Simulation summary

ScInN2 in P3m1, at 5 GPa / TASK / calculated VBM–CBM gap 2.5 eV
hexagonal close-packed ruthenium, +0.75% biaxial strain in the (0001) plane / EAM (force field) / volume 14 Å³ per atom [measured: unstrained Ru (P63/mmc): volume = 13.57 Å³/atom (diffraction)]
Cs2AgInCl6 double perovskite in Fm-3m / HSE06@PBE / calculated direct gap Eg,dir 2.257 eV
β-zirconium molybdate, +1.5% biaxial strain in the (010) plane / PET-OMat-S (machine-learned potential) / volume 14 Å³ per atom [measured: unstrained ZrMo2O8 (C2/c): volume = 13.00 Å³/atom (diffraction)]
Cd4Pb2SeS5 in P3m1 / PBEsol (remark: doubtful) / CBM effective mass 0.79 mₑ
BaZrO2Se in P4/mmm, at 10 GPa / PBEsol / (V − V0)/V0 -7.731 %
KLiBi2O6 in R32 / HSE06@PBE / calculated direct gap Eg,dir 0.916 eV
B2 AlNi in Pm-3m, +4.5% biaxial strain in the (111) plane / PET-MAD-S 1.6 (machine-learned potential) (remark: without LO-TO splitting) / highest phonon wavenumber at q = 0 (without LO–TO splitting) 314 cm^-1
PtCu3 in Pm-3m, on the lattice of PtNi3 / PET-OMat-S (machine-learned potential) / min. optical phonon freq. at Γ (imag. as negative) 151.2 cm^-1
zinc oxide (ZnO) in R-3m, on the lattice of NiO / MACE-MPA-0 (machine-learned potential) / arithmetic mean of the Voigt and Reuss shear moduli 81.05 GPa / Hill Young's modulus EH 218.5 GPa / second-order elastic constant C11 335.4 GPa / second-order elastic constant C12 192.1 GPa / second-order elastic constant C44 88.01 GPa / ν (Hill average) 0.348 [measured: unstrained ZnO (P63mc): Young's modulus = 122 GPa (single crystal), Poisson's ratio = 0.36 (polycrystal, 298 K); unstrained ZnO (zincite, P63mc): shear modulus = 44.2 GPa (polycrystal, 298 K, 99% dense, ultrasonic interferometry)]
CrNbC2 in P-6m2 / PBE / theoretical density 7.026 g/cm³ / mean nearest-neighbour (NN) spacing 2.119 Å / unit cell dimension a 2.902 Å / unit cell dimension c 5.474 Å / mean distance d_avg of the 6 nearest atoms from the Cr site 2.071 Å
rock-salt HgS in Fm-3m / revPBE / volume 21 Å³ per atom [measured: HgS (F-43m): volume = 25.05 Å³/atom (diffraction)]
GaAl6N7 in R3m, +3% biaxial strain in the (0001) plane / PBEsol / unit cell dimension a 3.201 Å / unit cell dimension c 52.69 Å / theoretical density 3.513 g/cm³ / mean nearest-neighbour (NN) spacing 1.907 Å / d_min(Ga–first shell) 1.960 Å / longest Ga bond length in the first coordination shell 1.962 Å
MgCuO2 in Amm2 / LDA / DOS within ~0.2 eV of EF 0.407 states/eV per atom / average vF 3.393 10⁵ m/s
AgNiAsCl in R3m, at 5 GPa / PBEsol / volume 16 Å³ per atom
PbCdS2O6 in Pm, +2% uniaxial strain along [001] / PBEsol / calculated direct gap Eg,dir 3.199 eV
CoNi3Si4 in Pm / PBE (remark: doubtful: it includes the strain energy of another functional's geometry) / formation energy from the elements -0.5 eV atom⁻¹
TiTaO4 in Pmn21, -2% biaxial strain in the (100) plane / PBE / magnetization M 0.1 Bohr magnetons per atom
V4GaS8 in F-43m, +1.2% uniaxial strain along [001] / CHGNet 0.3.0 (machine-learned potential) / E(ε) − E(0) 0.295 meV per atom / uniaxial stress (tension positive) 0.406 GPa
Mg2Sb in Fm-3m / SevenNet-0 (machine-learned potential) / volume 27 Å³ per atom
GeSi9 in Cm / PET-MAD-S 1.6 (machine-learned potential) / arithmetic mean of the Voigt and Reuss shear moduli 54.36 GPa / Hill Young's modulus EH 134.6 GPa / ν (Hill average) 0.238 / estimated Vickers hardness (empirical correlation) 8.208 GPa / longitudinal wave velocity of the polycrystalline aggregate 7.725 km/s / transverse acoustic velocity vT in polycrystalline form 4.530 km/s
SnCSi2Se8 in P3m1 / PBEsol / theoretical density 2.326 g/cm³ / mean nearest-neighbour (NN) spacing 2.145 Å / unit cell dimension a 7.051 Å / unit cell dimension c 13.57 Å / mean first-shell distance at the Se site 2.170 Å
YScPb in I4/mmm, -2.25% biaxial strain in the (001) plane / PET-OMAD-S (machine-learned potential) / volume 26 Å³ per atom
In6AsSb5 in Pm / PBEsol / formation energy from the elements -0.1 eV atom⁻¹